Calculated properties

La2ScAlO6 (space group R-3); DFT (PBEsol) (remark: without LO-TO splitting); ω_max(Γ) 720 cm⁻¹
NbP (space group I4_1md), biaxially strained by +1.5% in the (100) plane, cell otherwise fixed; DFT (PBEsol) (remark: without LO-TO splitting); ω_max(Γ) 377 cm⁻¹ [experiment: unstrained NbP (I41md): highest zone-centre phonon 391 cm⁻¹ (single crystal, Raman at room temperature)]
In2GaSb3 (space group Imm2), uniaxially strained by +2.4% along [100]; DFT (PBEsol) (remark: without LO-TO splitting); ω_max(Γ) 204 cm⁻¹
L11 NiCu, under 3 GPa pressure; DFT (PBEsol) (remark: without LO-TO splitting); ω_max(Γ) 308 cm⁻¹
Au2GeP2 (space group Cmcm); r2SCAN meta-GGA (remark: without LO-TO splitting); ω_max(Γ) 564 cm⁻¹
Pb2Pd (space group I4/mmm); r2SCAN+rVV10 (remark: doubtful: differences from other cells or methods may come from unequal k-meshes, smearings or other settings; without LO-TO splitting); ω_max(Γ) 109 cm⁻¹
IrMnO4 (space group Cmmm); PET-OMat-S (machine-learned potential) (remark: not the ground state; without LO-TO splitting); ω_max(Γ) 623 cm⁻¹
WMoSe4 (space group P-6m2), ε_biax = +0.8% in the (0001) plane; rev-vdW-DF2 (remark: without LO-TO splitting); ω_max(Γ) 340 cm⁻¹
TiNbAlC (space group P-6m2); DFT (PBEsol) (remark: without LO-TO splitting); ω_max(Γ) 659 cm⁻¹
Mg2ZnO3 (space group Pmmm), under 6 GPa pressure; DFT (PBEsol) (remark: without LO-TO splitting); ω_max(Γ) 628 cm⁻¹
MgBi (space group P-6m2), -2% biaxial strain in the (0001) plane; DFT-LDA (remark: without LO-TO splitting); ω_max(Γ) 208 cm⁻¹
YSc3InN5 (space group Cm); PET-OMAD-S (machine-learned potential) (remark: without LO-TO splitting); ω_max(Γ) 614 cm⁻¹
GeSi3 (space group Pmn21), +1.5% biaxial strain in the (010) plane; DFT (PBEsol) (remark: without LO-TO splitting); ω_max(Γ) 483 cm⁻¹ [experiment: Si0.75Ge0.25 (diamond-type random alloy, Fd-3m): highest zone-centre phonon 502 cm⁻¹ (film, 300 K, Raman scattering)]
LaSi (space group Cmcm), on the lattice of YbSi; DFT (PBEsol) (remark: without LO-TO splitting); ω_max(Γ) 419 cm⁻¹
Pb2SSe (space group P2/m), ε_biax = +1% in the (010) plane; PET-MAD-S 1.6 (machine-learned potential) (remark: without LO-TO splitting); ω_max(Γ) 200 cm⁻¹
trigonal Te, +2.25% strain along the [1-100] axis, no transverse cell relaxation; PET-OMAD-S (machine-learned potential) (remark: without LO-TO splitting); ω_max(Γ) 129 cm⁻¹ [experiment: unstrained Te (crystalline tellurium, P3121): highest zone-centre phonon 142 cm⁻¹ (Raman scattering)]
Be (space group P6_3/mmc), ε_biax = -0.8% in the (0001) plane; AM05 (remark: doubtful; without LO-TO splitting); ω_max(Γ) 815 cm⁻¹
Mg7HgSe6Te2 (space group Amm2); PET-OMAD-S (machine-learned potential) (remark: without LO-TO splitting); ω_max(Γ) 299 cm⁻¹
Hg2SeTe (space group P3m1); DFT (PBE) (remark: without LO-TO splitting); ω_max(Γ) 148 cm⁻¹
SnPtS3Se (space group P3m1), ε_biax = -2.4% in the (0001) plane; r2SCAN+rVV10 (remark: without LO-TO splitting); ω_max(Γ) 360 cm⁻¹
Ni9Pt2Pd (space group P4/mmm); SevenNet-l3i5 (machine-learned potential) (remark: without LO-TO splitting); ω_max(Γ) 237 cm⁻¹
LuScO3 (space group P2/m); SevenNet-0 (machine-learned potential) (remark: without LO-TO splitting); ω_max(Γ) 607 cm⁻¹
1T-SnSe2, biaxially strained by +2% in the (0001) plane, cell otherwise fixed; PET-OMat-S+D3(BJ) (machine-learned potential) (remark: without LO-TO splitting); ω_max(Γ) 234 cm⁻¹
FeCo2Ni (space group P4/mmm); EAM (force field) (remark: without LO-TO splitting); ω_max(Γ) 310 cm⁻¹
MgSnO2 (space group P4mm), under 2 GPa pressure; PBEsol+U+D3(BJ) (remark: without LO-TO splitting); ω_max(Γ) 609 cm⁻¹
NbO (space group Pm-3m), -2% biaxial strain in the (001) plane; MACE-MPA-0 (machine-learned potential) (remark: without LO-TO splitting); ω_max(Γ) 503 cm⁻¹
Fe2IrNi (space group P2/m); SevenNet-l3i5 (machine-learned potential) (remark: not the ground state; without LO-TO splitting); ω_max(Γ) 265 cm⁻¹
SnGeO4 (space group Cmmm), -0.8% uniaxial strain along [100]; rigid-ion Morse (force field) (remark: without LO-TO splitting); ω_max(Γ) 925 cm⁻¹
Li2O (space group Fm-3m); LAK (remark: doubtful; without LO-TO splitting); ω_max(Γ) 403 cm⁻¹ [experiment: highest zone-centre phonon 520 cm⁻¹ (antifluorite, powder, Raman spectroscopy)]
Li2LuInO4 (space group I-4m2); DFT (PBEsol) (remark: without LO-TO splitting); ω_max(Γ) 522 cm⁻¹
In3PAs2 (space group Imm2); DFT-LDA (remark: without LO-TO splitting); ω_max(Γ) 315 cm⁻¹
MoTe2 (space group Pnnm); DFT (PBEsol) (remark: without LO-TO splitting); ω_max(Γ) 234 cm⁻¹ [experiment: MoTe2 (P63/mmc): highest zone-centre phonon 290 cm⁻¹ (micro-Raman)]